First-principles data

Task: estimate the r²SCAN result for monoclinic GaLa2Ni in No. 11.
Answer: formation energy -0.47 eV atom⁻¹

Task: estimate the r²SCAN result for ScHf5N6 in R-3m.
Answer: formation energy -1.98 eV atom⁻¹

Q: What does r2SCAN+D4 give for triclinic Ge4S3Te in No. 2?
A: The formation energy is -0.19 eV atom⁻¹.

Task: estimate the r2SCAN+rVV10 result for monoclinic BaCu2Se3 in No. 11.
Answer: formation energy -0.89 eV atom⁻¹

Task: estimate the r²SCAN result for tetragonal Ce4Li3O4S4 in No. 121.
Answer: formation energy -2.76 eV atom⁻¹

Q: What does r²SCAN give for monoclinic F5Na2Ti in No. 14?
A: The formation energy is -3.35 eV atom⁻¹.

Q: What does r²SCAN give for triclinic CaP10Si7 in No. 1?
A: The formation energy is -0.30 eV atom⁻¹.

When ZrTe2 (P-3m1) is measured, the formation enthalpy is -294.1 kJ/mol (powder, 298.15 K, fluorine combustion calorimetry).
Q: What does optB86b-vdW give for CdI2-type zirconium ditelluride?
A: The formation energy is -0.90 eV atom⁻¹.

Task: estimate the r²SCAN result for monoclinic As2BaNi3 in No. 12.
Answer: formation energy -0.59 eV atom⁻¹

Q: What does r²SCAN give for trigonal AlF48K8Li8Pb7 in No. 149?
A: The formation energy is -2.67 eV atom⁻¹.

Task: estimate the r²SCAN result for orthorhombic BCoMn in No. 69.
Answer: formation energy -0.22 eV atom⁻¹

Q: What does HSE06 give for triclinic C7PS8Y16 in No. 2?
A: The formation energy is -1.54 eV atom⁻¹.

Q: What does r²SCAN give for tetragonal Cu9In11Se20 in No. 82?
A: The formation energy is -0.53 eV atom⁻¹.

Task: estimate the r²SCAN result for orthorhombic Ca2GaSn in No. 38.
Answer: formation energy -0.68 eV atom⁻¹

Task: estimate the r²SCAN result for Ag16Cd8PdSi7O32 in P1.
Answer: formation energy -1.32 eV atom⁻¹

Task: estimate the r²SCAN result for tetragonal BaGaN in No. 129.
Answer: formation energy -0.58 eV atom⁻¹